ZrNbN2 [Imma, #74] | DFT (r2SCAN) (remark: doubtful) | relative energy vs. P4/mmm ordering -12.59 meV/atom
WC-type NbN, +1% uniaxial strain parallel to [0001] | DFT (r2SCAN) | volume per atom 10.9 A^3/atom [experiment: unstrained NbN (P-6m2): volume 10.44 Å³/atom (diffraction)]
CoNiO2 [R-3m, #166], +1.2% isotropic strain within the (11-20) plane | DFT (PBE) | lattice parameter a 2.928 angstrom | cell parameter along the c axis 15.33 angstrom | ρ 6.637 g/cm^3 | mean nearest-neighbor separation 2.096 angstrom | min. Co–1NN distance 2.112 angstrom | longest Co bond length in the first coordination shell 2.152 angstrom
AgTlI2 [I4/mcm], +1% biaxial strain in the (001) plane, other dimensions held | AM05 | calculated electronic band gap 1.31 eV
4H-Ag [P63/mmc, #194], [0001]–[11-20] shear strain: +4.5% | DFT (PBE) (remark: doubtful: the differences between the cells may be largely numerical noise or rounding) | mean density of states in a window of roughly ±0.2 eV centred on EF 0.280 states/eV per atom
Gd5Pd2In4 [Pbam, #55] | PBE+U | net magnetic moment μ 3.37 μB/atom
Nb5Ga13 [Cmmm, #65] | DFT (PBE) (remark: doubtful) | min. Ga–1NN distance 2.627 angstrom
Zn5C2Te [P-62m], -3% biaxial strain in the (0001) plane, other dimensions held | PBE+D3 (remark: doubtful: the gap is so narrow that the bands may be crossed or inverted) | calculated minimum direct band gap 0.478 eV
TlTiOSe [Pmm2, #25] | DFT-LDA | net magnetic moment μ 0.00 μB/atom
CsTiBr3 [P63/mmc, #194], +3% isotropic strain within the (0001) plane | DFT-LDA | mean density of states in a window of roughly ±0.2 eV centred on EF 0.514 states/eV per atom | spin polarisation near the Fermi level 68.28 %
BaAlBO3F2 [P-62c, #190], -0.5% isotropic strain within the (0001) plane | DFT (PBEsol) | volume per atom 12.0 A^3/atom [experiment: unstrained BaAlBO3F2 (P63/m): volume 12.12 Å³/atom (diffraction)]
Bi6SSe4Te4, two-dimensional structure | DFT-LDA | calculated minimum direct band gap 1.132 eV
Ga [Cmce, #64], -0.8% uniaxial strain parallel to [010] | DFT (r2SCAN) | mean density of states in a window of roughly ±0.2 eV centred on EF 0.191 states/eV per atom
HfTi5N6 [C2/m, #12], -0.8% isotropic strain within the (010) plane | DFT-LDA | lattice parameter a 9.839 angstrom | cell length b 3.013 angstrom | cell parameter along the c axis 8.399 angstrom | ρ 7.400 g/cm^3 | mean nearest-neighbor separation 2.065 angstrom | min. Hf–1NN distance 2.144 angstrom
Ni2Si [Fm-3m, #225], in the unit cell of Pd2Si | DFT (PBEsol) | calculated electronic band gap 0.00 eV [experiment: unstrained Ni2Si (Pnma): band gap 0 eV (metallic, no gap)]
TiTaC2 [Pmmn, #59], +1.6% uniaxial strain parallel to [100] | DFT (PBEsol) | mean density of states in a window of roughly ±0.2 eV centred on EF 0.297 states/eV per atom | energy relative to the unstrained structure 4.365 meV/atom | uniaxial stress (tension positive) 8.166 GPa
ordered K0.5Li0.5TaS3 [Cmmm, #65] | DFT (PBEsol) | formation enthalpy -0.95 eV/atom
LaOs3Pb2 [P6/mmm], at 3 GPa | DFT (PBEsol) | mean density of states in a window of roughly ±0.2 eV centred on EF 1.282 states/eV per atom
ZrSi5C2Ge4 [Pm, #6] | PW91 (remark: doubtful: it includes the strain energy of another functional's geometry) | formation enthalpy 0.12 eV/atom
ordered KAgSi0.5Ge0.5O3 [C2, #5] | DFT (r2SCAN) | volume per atom 14.5 A^3/atom
SrRuO3 [I4/mcm, #140], +1% isotropic strain within the (110) plane | DFT (r2SCAN) | strain component in the direction normal to (110) -0.601 %
SrCaRuTaO6 [F-43m] | PET-OMat-S (machine-learned potential) | lowest optical phonon frequency at Γ (imaginary shown as negative) -157.7 cm^-1
In3Hg5O4 [C2/m, #12], pressurized to 5 GPa | DFT (PBE) | mean density of states in a window of roughly ±0.4 eV centred on EF 0.322 states/eV per atom
ordered GaP0.2As0.8 [R3m, #160], +1% isotropic strain within the (0001) plane | DFT (PBE) | calculated electronic band gap 0.25 eV [experiment: unstrained GaP0.2As0.8 (alloy, F-43m): band gap 1.65 eV (300 K, direct, electroreflectance)]
GeSi2N4 [P21/m, #11] | DFT (PBE) | harmonic mean of the directional hole effective masses 1.162 m₀
ordered Ta0.5Nb0.5C [Pmm2, #25] | DFT (PBEsol) | formation enthalpy -0.23 eV/atom
IrCo7 [P-6m2, #187], +3% isotropic strain within the (0001) plane | DFT (PBEsol) | mean density of states in a window of roughly ±0.2 eV centred on EF 1.037 states/eV per atom | spin polarisation near the Fermi level -41.77 % | largest atomic spin magnetic moment 1.769 μB | energy relative to the unstrained structure 29.82 meV/atom | average in-plane stress (tensile positive) 14.06 GPa
NbPtAl2 [I-4m2, #119] | DFT (PBEsol) | volume per atom 15.4 A^3/atom
SnGe [R3m], +3% biaxial strain in the (0001) plane, other dimensions held | DFT (PBEsol) | mean nearest-neighbor separation 2.650 angstrom | min. Sn–1NN distance 2.677 angstrom | longest Sn bond length in the first coordination shell 2.861 angstrom
SnBi2Te4 [I-4m2] | DFT (r2SCAN) (remark: doubtful: it includes the strain energy of another functional's geometry) | formation enthalpy -0.15 eV/atom [experiment: SnBi2Te4 (R-3m): formation enthalpy -170.5 kJ/mol (298 K, EMF)]
ordered AlTa0.5Nb0.5O4 [Cm, #8] | DFT (PBEsol) | transverse elastic wave velocity in the polycrystal 3.861 km/s | Debye temperature from elastic constants 565.6 K
Ba2TiO4 [I4/mmm, #139] | SCAN | calculated electronic band gap 2.17 eV